According to HSE06@PBE, Li2SiO3 in Cmc21 (-2.4% biaxial strain in the (100) plane, other dimensions held) has a calculated Eg (direct) of 7.989 eV.

At the HSE06+D3(BJ) level, In3Cu5O4 in C2 (+2.25% biaxial strain in the (100) plane) (remark: doubtful: the step to a band edge, which was taken from another method's bands, may not hold here) shows a calculated Eg (direct) of 0.644 eV.

According to HSE06@PBE, ordered Hg0.25Cd0.75S0.5Se0.5 in P3m1 (on the lattice of HgZn3S2Se2) has a calculated Eg (direct) of 1.435 eV.

According to HSEsol, BaPbSn2O6 in P4/mmm has a calculated Eg (direct) of 3.412 eV.

According to PBE0, ordered PbZr0.5Ti0.5O3 in Pmm2 (+2.25% biaxial strain in the (010) plane) has a calculated Eg (direct) of 4.376 eV.

At the DFT-LDA level, Sr2OBr2 in Cmmm shows a calculated Eg (direct) of 3.420 eV.

At the GGA-PBE level, ordered Sc0.5In0.25Al0.25N in Cm (at 2.5 GPa) shows a calculated Eg (direct) of 1.603 eV.

At the HSE06@PBE level, KSnSb in P63mc shows a calculated Eg (direct) of 0.521 eV.

According to TPSS, Ge5Si in Imm2 has a calculated Eg (direct) of 0.240 eV.

At the GGA-PBEsol level, ordered In0.5Al0.5GaS3 in Cm (-1.5% uniaxial strain along [010]) shows a calculated Eg (direct) of 1.560 eV.

At the GGA-PBEsol level, GePb2O6 in C2 shows a calculated Eg (direct) of 0.402 eV.

At the r2SCAN meta-GGA level, PbCdS2 in P3m1 shows a calculated Eg (direct) of 2.148 eV.

At the mBJ level, ordered Hf0.5Zr0.5SiO4 in I-4m2 shows a calculated Eg (direct) of 6.098 eV.

In the lab, SiO2 (P42/mnm) shows an optical gap of 8.75 eV (single crystal, 290 K, optical absorption threshold). At the GGA-PBE level, SiO2 in P6222 shows a calculated Eg (direct) of 5.730 eV.

According to HSE06@PBE, MoSeS in P-3m1 (+1.6% biaxial strain in the (0001) plane) has a calculated Eg (direct) of 0.977 eV.

At the DFT-LDA level, ordered Sn0.5Ge0.5O2 in Cmmm (+3% uniaxial strain along [001]) shows a calculated Eg (direct) of 0.718 eV.